First-principles data

When MgPd6BBi (space group P4/nmm) is calculated with r²SCAN, the total magnetic moment per atom is 0.00 μB/atom. When Sb3 Si1 Th5 (space group No. 8) is calculated with r2SCAN+rVV10, the E_f is -0.71 eV atom⁻¹. When Ag1 Al1 P4 Sn2 (space group No. 82) is calculated with an independent-particle absorption spectrum (r2SCAN+rVV10, shifted to HSE06's gap), the maximum theoretical power conversion efficiency (PCE) of a solar absorber layer 100 nm thick is 20.3 %, the refractive-index anisotropy at 589 nm is 0.168, the refractive index at 589 nm is 4.08 and the calculated offset of the absorption edge above Eg is 0.10 eV. When Bi2 Si1 Te4 (space group No. 166) is calculated with r2SCAN+rVV10, the E_f is -0.10 eV atom⁻¹. We ran r²SCAN on As1 C1 Nb1 Zr1 (space group No. 164) and found that its r2SCAN resistivity of a square wire of width 8 nm at room temperature is 55.5 micro-ohm cm. When Ag1 Cs1 Pt1 (space group No. 187) is calculated with r²SCAN, the E_f is 0.15 eV atom⁻¹. We ran r2SCAN, of the electrons alone, at long wavelengths on WMo4Te4Se6 (space group Cm) and found that its RI is 3.585 and its double refraction is 1.628. When LuInAl2 (space group P4/mmm) is calculated with GGA-PBE, the E_f is -0.32 eV atom⁻¹. We ran GGA-PBE on KHfS2 (space group R-3m) and found that its theoretical density is 5.25 g cm⁻³, its decomposition energy (negative if stable) is 33 meV per atom, its E_coh is 4.82 eV atom⁻¹ and its total density of states (TDOS) at EF is 0.36 per eV per atom. When B4 Cr1 Zr1 (space group No. 65) is calculated with GGA-PBEsol, the E_f is -0.76 eV atom⁻¹. When MgPd2In (space group Fm-3m) is calculated with r²SCAN, the theoretical density is 8.81 g cm⁻³, the decomposition energy (negative if stable) is -21 meV per atom, the E_coh is 3.78 eV atom⁻¹ and the total density of states (TDOS) at EF is 0.35 per eV per atom. We ran r²SCAN on Cu3 Li1 S8 (space group No. 12) and found that its minimum plasma energy over polarizations is 3.78 eV, its flat-surface absorptance averaged over the solar spectrum is 46 %, its localised surface plasmon Q factor (−ε1/ε2) for 633 nm light is 1.11, its reflectance at 633 nm is 49 %, its visible light transmittance of a film 10 nm thick is 88 % and its 633 nm reflectivity contrast between light polarizations is 42 points. When Re2 Se4 W1 (space group No. 2) is calculated with r²SCAN, the E_f is -0.51 eV atom⁻¹. When LuAuSi (space group P-6m2) is calculated with r²SCAN, the volume is 19.0 Å³/atom. In the lab, it shows a volume of 18.79 Å³/atom (diffraction). When Cu2AlBS4 (space group I-4) is calculated with r²SCAN, the volume is 16.1 Å³/atom. When Al2 Cu2 La1 (space group No. 139) is calculated with GGA-PBEsol, the total magnetic moment per atom is 0.00 μB/atom. We ran HSE on Au1 P1 Si1 (space group No. 186) and found that its calculated smallest valence-to-conduction band separation at the same k-point is 1.62 eV. We ran r²SCAN on B2 Hf1 O6 Sr1 (space group No. 148) and found that its G is 50.6 GPa and its Young's modulus is 132 GPa. We ran r²SCAN on ordered Mg0.125Hg0.625Zn0.25 (space group No. 38) and found that its total magnetic moment per atom is 0.00 μB/atom. When lead oxymolybdate (Pb2MoO5) (space group No. 9) is calculated with r²SCAN, the theoretical density is 8.05 g cm⁻³ and the E_coh is 4.93 eV atom⁻¹. Experiment gives Pb2MoO5 (C2/m) a density of 7.1 g/cm³ (single crystal). When Cu1 F6 Ni1 (space group No. 148) is calculated with r2SCAN+U, the total magnetic moment per atom is 0.12 μB/atom. When niobium dioxide fluoride (NbO2F) (space group No. 123) is calculated with r2SCAN+rVV10, the volume is 15.1 Å³/atom. When LaTh2BiSb2 (space group P-3m1) is calculated with GGA-PBEsol, the logarithmically averaged phonon energy ħω_log is 10.0 meV and the λep⟨(ħω)²⟩ is 36 meV². We ran GGA-PBEsol on Ca1 Sn1 Zn1 (space group No. 186) and found that its room-temperature resistivity is 26.7 micro-ohm cm.